Calculated properties

* rhombohedral NbSSe (R3m): r2SCAN+D3(BJ) mean Fermi velocity 2.236 10⁵ m/s
* V2SiN2S2 (P-6m2), -1.6% biaxial strain in the (0001) plane: MACE-MPA-0 (machine-learned potential) (remark: without LO-TO splitting) highest zone-center phonon 767 cm⁻¹
* cubic ZrO2 (Fm-3m), at a pressure of 6 GPa: PBE lowest optical phonon at the zone centre (negative if imaginary) 247.3 cm⁻¹
* orthorhombic LaMnCo (Imma): LDA (VWN) density of states within about 0.2 eV of the Fermi level 0.923 states/eV per atom, spin polarisation near the Fermi level -8.40 %, largest spin moment on one atom 2.647 μB
* rhombohedral ordered Sn0.5Ge2.5N4 (R-3m), +2% uniaxial deformation along [1-100], cell otherwise fixed: PBE energy relative to the unstrained cell 5.178 meV/atom, uniaxial stress, positive in tension 7.800 GPa
* monoclinic Pt2Ni6GeSi7 (Pm), at a pressure of 10 GPa: r2SCAN volume 12.3 Å³ per atom
* rhombohedral RuNiSi4 (R-3m): vdW-DF-cx density of states within about 0.2 eV of the Fermi level 0.347 states/eV per atom
* rhombohedral HgZnSTe (R3m): MACE-MPA-0 (machine-learned potential) shear modulus (Hill average) 12.05 GPa, Young's modulus (Hill average) 32.64 GPa, elastic constant C11 50.33 GPa, elastic constant C12 26.45 GPa, elastic constant C13 27.40 GPa, elastic constant C33 81.34 GPa
* α-Ti3AlC2, -3% (0001) biaxial strain: PBEsol (remark: doubtful: the average over energy may be far from the value at the Fermi level itself, and can even change the other way) density of states within about 0.4 eV of the Fermi level 0.348 states/eV per atom
* fluorite-type PbF2, -2.4% (001) biaxial strain: PBEsol computed band gap 4.11 eV; vs observed: unstrained PbF2 (Fm-3m): band gap = 5.84 eV (298 K, reflectance)
* ilmenite NiTiO3 (R-3), -1.2% biaxial strain in the (0001) plane: PBE computed band gap 0.99 eV
* tetragonal ordered Mg0.5Zn0.5Cu3 (P4/mmm): PBEsol+D3(BJ) density of states within about 0.2 eV of the Fermi level 0.289 states/eV per atom
* Si3H, two-dimensional (2D) nanosheet: PBE computed smallest direct gap 1.480 eV
* rhombohedral Ba2BiTaO6, -0.8% (0001) biaxial strain: PBEsol electron effective mass 0.48 electron masses
* rhombohedral SrZrO3 (R3m): MACE-MPA-0 (machine-learned potential) volume 14.9 Å³ per atom; vs observed: SrZrO3 (Pnma): volume = 13.79 Å³/atom (diffraction)
* cubic CsPbI3 (Pm-3m), fixed CsPbBr3 cell: PBE mean distance to the nearest neighbour 3.254 Å, mean distance from the I site to its 2 nearest neighbours 3.005 Å
* LiInO2 (I41/amd), +2.4% biaxial strain in the (001) plane: PBE computed smallest direct gap 2.483 eV
* hexagonal BN (P63/mmc), -0.5% (0001) biaxial strain: rVV10 electron effective mass 0.55 electron masses
* orthorhombic K2S3 (Cmc21), under biaxial strain of +3% in the (001) plane, other dimensions fixed: r2SCAN+D3(BJ)-ATM (remark: without LO-TO splitting) highest zone-center phonon 460 cm⁻¹
* ScCrFeCoO6 (R3), +2.25% shear strain between [1-100] and [0001]: r2SCAN magnetic moment 0.80 μB per atom
* rhombohedral AuInO2 (R-3m): MACE-MPA-0 (machine-learned potential) shear modulus (Hill average) 37.25 GPa, Young's modulus (Hill average) 100.2 GPa, elastic constant C11 144.1 GPa, elastic constant C12 66.53 GPa, elastic constant C13 84.54 GPa, elastic constant C33 249.9 GPa
* monoclinic SnSi5C6 (Cm): PBE shortest distance from C to its first shell of neighbours 1.870 Å, longest distance from C to its first shell of neighbours 2.142 Å
* trigonal ordered Mg0.75Zn0.25O (P3m1): GW (G₀W₀@PBE) computed smallest direct gap 3.864 eV
* trigonal YAlN2 (P3m1): r2SCAN hole mass (harmonic mean over directions) 1.792 m_e
* orthorhombic Ag3Sb (Pmm2): LDA volume 18.6 Å³ per atom; vs observed: volume = 18.93 Å³/atom (diffraction)
* WMoS3Se (P3m1): GFN1-xTB (tight binding) (remark: doubtful: it relaxed to a cell whose proportions differ from the given one's by over 8%) computed smallest direct gap 0.219 eV
* tetragonal TlGaBi2 (P4/mmm), fixed TlInBi2 cell: SCAN density of states within about 0.2 eV of the Fermi level 0.441 states/eV per atom
* α-LiGaO2, uniaxial [11-20] strain of -1.2%: WC (remark: doubtful) hole mass (harmonic mean over directions) 1.241 m_e
* trigonal LiZnAlF6 (P312): PET-MAD-S 1.6 (machine-learned potential) lowest optical phonon at the zone centre (negative if imaginary) 144.7 cm⁻¹
* rhombohedral TaSiC2 (R3m): SCAN (remark: doubtful: it includes the strain energy of another functional's geometry) formation energy 0.03 eV per atom
* monoclinic BaPTe3 (P21/c): PBEsol volume 33.4 Å³ per atom
* KBSi2O6 (P212121), +1.5% uniaxial strain along [001]: r2SCAN lattice constant a 4.693 Å, lattice constant b 9.935 Å, lattice constant c 10.60 Å, density 2.716 g/cm³, mean distance to the nearest neighbour 1.651 Å, shortest distance from K to its first shell of neighbours 2.693 Å; vs observed: KBSi2O6 (P212121): a = 4.704, b = 9.963, c = 10.435 Å (diffraction, on the paper's own axes)